First-principles data

r²SCAN gives TaNb2C2 in R-3m a V/N of 12.9 Å3/atom. HSE gives Mg2GaSbN4 in Pmn21 a V/N of 12.8 Å3/atom. r²SCAN gives BiInTe2 in R-3m, rhombohedral a V/N of 33.7 Å3/atom. r²SCAN+rVV10 gives CoIn4 in Im-3m, cubic a V/N of 22.6 Å3/atom. r²SCAN+rVV10 gives Bi3PS2 in C2/c, monoclinic a V/N of 25.1 Å3/atom. r²SCAN gives TaMoTe4 in Pmn21 a V/N of 26.9 Å3/atom. r²SCAN gives NiRhSn4 in I422, tetragonal a V/N of 19.2 Å3/atom. r²SCAN predicts that Ga(IO3)3 in P63, hexagonal has a V/N of 14.7 Å3/atom. As measured, it has a volume of 14.56 Å³/atom (290 K, diffraction).